Simulation summary

K3 S4 Ta1 (Pnma); r2SCAN+rVV10; volume: 29 Å³/atom; vs experimental value: volume = 29.71 Å³/atom (293 K, diffraction)
Ga1 Se2 Tl1 (I4/mcm); r²SCAN; volume: 27 Å³/atom; vs experimental value: volume = 26.01 Å³/atom (diffraction)
Na1 O6 Os1 U1 (Cm); r²SCAN; volume: 14 Å³/atom
Ca2 Ir1 O6 Pb1 (Pc); r²SCAN; volume: 13 Å³/atom
Cs3MnBr5 (Cmcm); r²SCAN; volume: 37 Å³/atom; vs experimental value: Cs3MnBr5 (I4/mcm): volume = 39.83 Å³/atom (diffraction)
Cs2GaMoF6 (Fm-3m); r2SCAN+U; volume: 19 Å³/atom
cubic perovskite CsHgF3; r²SCAN; volume: 19 Å³/atom; vs experimental value: volume = 19.09 Å³/atom (diffraction)
H5 Ti4 (R-3m); r²SCAN; volume: 9 Å³/atom